Computed values

compound & symmetry & system & theory & computed smallest direct gap [eV] & experiment \\
\hline
B3 AlAs & - & +2.25% [111] uniaxial strain, lateral dimensions fixed & HSE06 hybrid DFT & 2.593 & unstrained AlAs (F-43m): smallest direct gap = 2.9 eV (300 K) \\
Mg1 O4 Zn3 & No. 215 & - & HSE06@PBE & 3.099 & Mg1 O4 Zn3 (alloy, P63mc): band gap = 3.83 eV (film, optical absorption) \\